## 1T-titanium disulfide, biaxially strained by -1% in the (0001) plane
rev-vdW-DF2 results
remark: without LO-TO splitting
ω_max(Γ): 377 cm-1

## TaNbP2 (Pmm2)
PBEsol results
remark: without LO-TO splitting
ω_max(Γ): 394 cm-1

## ZrSnO4 (I-4m2, No. 119)
PBEsol results
remark: without LO-TO splitting
ω_max(Γ): 694 cm-1

## PbFCl-type zirconium oxysulfide, biaxially strained by -1% in the (001) plane
PBE results
remark: without LO-TO splitting
ω_max(Γ): 564 cm-1

## GaAlNP (P3m1, No. 156)
LDA results
remark: without LO-TO splitting
ω_max(Γ): 684 cm-1

## SrMgTe2 (P4/mmm, No. 123)
MACE-MPA-0 (machine-learned potential) results
remark: without LO-TO splitting
ω_max(Γ): 159 cm-1

## Li6BiAs (P4/mmm, No. 123)
r2SCAN results
remark: doubtful; without LO-TO splitting
ω_max(Γ): 417 cm-1

## K5AgS3 (P-62m)
LDA results
remark: without LO-TO splitting
ω_max(Γ): 272 cm-1

## zinc-blende GeC (F-43m)
PBEsol results
remark: without LO-TO splitting
ω_max(Γ): 660 cm-1

## wurtzite zinc telluride (P6_3mc, No. 186), ε_[0001] = -3%, uniaxial
PBE results
remark: without LO-TO splitting
ω_max(Γ): 182 cm-1
measured: unstrained ZnTe (zinc blende, F-43m): highest zone-centre phonon = 177 cm⁻¹ (single crystal, 300 K, off-resonance Raman)

## BaCaSn2O6 (P4/mmm)
PBE results
remark: without LO-TO splitting
ω_max(Γ): 758 cm-1

## 8H-zinc sulfide, biaxially strained by -1.5% in the (0001) plane
PBEsol results
remark: without LO-TO splitting
ω_max(Γ): 347 cm-1
measured: unstrained ZnS (F-43m): highest zone-centre phonon = 278 cm⁻¹ (at 16 K, by Raman scattering)